Calculated properties

We ran HSE06 on NbTiHfN3 (11-20) in P3m1, trigonal (7.7 Å thick) and found that its work function Φ is 3.0 eV.
We ran vdW-DF3-opt1 on ZnHf2C (001) in Cmcm, orthorhombic (8.9 Å thick) and found that its work function Φ is 4.2 eV.
In experiments on PdSe2 (puckered pentagonal layered, Pbca), the work function is 4.88 eV (film, 20 layers, Kelvin probe force microscopy). We ran optB88-vdW on pyrite palladium diselenide (010) (9.0 Å thick) and found that its work function Φ is 4.9 eV.
When NiScLaP2 (10-10) in P63mc, hexagonal (13.8 Å thick) is calculated with PBEsol, the work function Φ is 3.2 eV.
We ran PBEsol on Cu2Si (10-10) in P-62m, hexagonal (21.9 Å thick) and found that its work function Φ is 4.8 eV.
When a (100) film of Pt2Ag5 (about 9 Å thick ({310} on the underlying cubic axes)) is calculated with LDA, the work function Φ is 5.4 eV.
When ScY2Mg (110) in P4mm, tetragonal (14.9 Å thick) is calculated with r2SCAN, the work function Φ is 3.2 eV.
We ran HSE06 on the (001) surface of Hf5Bi4 in I4/m (3.8 Å film) and found that its work function Φ is 4.2 eV.
We ran HSE06 on InAu2Ni (100) in I4/mmm, tetragonal (8.1 Å thick) and found that its work function Φ is 4.6 eV.
We ran PBEsol on IrMoTaTi (110) in F-43m, cubic (6.6 Å thick) and found that its work function Φ is 4.7 eV.
We ran HSE06 on GaTi2C (11-20) in R-3m, rhombohedral (9.1 Å thick) and found that its work function Φ is 3.2 eV.
We ran HSE06 on In_Bi in a sheet of BiPd5Se2 (1 out of 4) (remark: doubtful) and found that its work function Φ is 5.1 eV.
When CuPd2Fe (100) in I4/mmm, tetragonal (9.7 Å thick) is calculated with HSE06, the work function Φ is 4.6 eV.
We ran PBEsol on Ir5MoTi4 (110) in P4/mmm, tetragonal (6.1 Å thick) and found that its work function Φ is 4.5 eV.
When Ru2Sc3Mg (110) in P4/mmm, tetragonal (4.5 Å thick) is calculated with PBEsol, the work function Φ is 3.8 eV.
We ran HSE03 on Al3Ag4 (100) in Immm, orthorhombic (4.6 Å thick) and found that its work function Φ is 4.3 eV.